DFT results

Experiment gives SnO2 (rutile, P42/mnm) a band gap of 3.7 eV. At the DFT-PBEsol level, cubic SnO₂ (Fd-3m, No. 227) shows a computed band gap of 1.9 eV. According to DFT-PBEsol, tetragonal CoPt₂Cu (P4/mmm, No. 123) (remark: without LO-TO splitting) has a highest zone-center phonon of 258 cm-1. According to DFT-r2SCAN, Co6NiTa2Sn2 (P3m1) has a volume of 14 Å³/atom. According to MACE-MPA-0 (machine-learned potential), trigonal Cd₅BeS₅Te (P3m1, No. 156) has a lowest optical phonon at the zone centre (negative if imaginary) of 20.20 cm⁻¹. At the SCAN level, Mg2CuAlSe4 (I-42m) shows a computed smallest direct gap of 1.911 eV. At the DFT (LDA) level, Ti2Cr (I4/mmm) (-3% biaxial strain in the (001) plane) shows a volume of 14 Å³/atom. According to revTPSS, tetragonal Hf₄MnFe₃ (P4/mmm, No. 123) (at p = 4 GPa) has a magnetic moment of 0.0 μB/atom. According to SOGGA, t-LaVO₄ (ε_[100] = -1%, uniaxial) has an energy relative to the unstrained cell of 0.965 meV/atom and a uniaxial stress, positive in tension of -1.851 GPa. According to DFT-r2SCAN, SrMnNiGe2 (C2) has a magnetic moment of 0.8 μB/atom. At the PET-OMat-S (machine-learned potential) level, tetragonal Pd₂₀AgAu₃ (I4/mmm, No. 139) (ε_[110] = +2.4%, uniaxial) shows a volume of 16 Å³/atom. Experimentally, GaSe (phase not stated) has a hole mass of 0.5 m_e (density-of-states, approximate value, p-type, Hall constant). According to rev-vdW-DF2, 3R-GaSe has a hole mass (harmonic mean over directions) of 0.188 m_e. According to HSE06+BSE, triclinic C₄H₅BrN₂O (P-1, No. 2) (-3% (001) biaxial strain) has a binding energy of the lowest direct exciton of 1.534 eV, an energy of the lowest bright exciton of 3.883 eV and a refractive index at 589 nm with excitons of 1.834. At the HSE06+D3 level, trigonal Hf₄SnS₉Se (P3m1, No. 156) (at p = 2 GPa) shows a volume of 22 Å³/atom. According to DFT-PBEsol, tetragonal VCo₅Cu₂ (I4/mmm, No. 139) (remark: doubtful) has a formation energy of 0.0 eV/atom. As measured, PdSn (Pnma) has a volume of 18.74 Å³/atom (diffraction). At the DFT (LDA) level, MnP-type PdSn shows a volume of 19 Å³/atom. According to PET-OMat-S (machine-learned potential), KAgPtF6 (P312) (-2% biaxial strain in the (0001) plane) has a volume of 19 Å³/atom.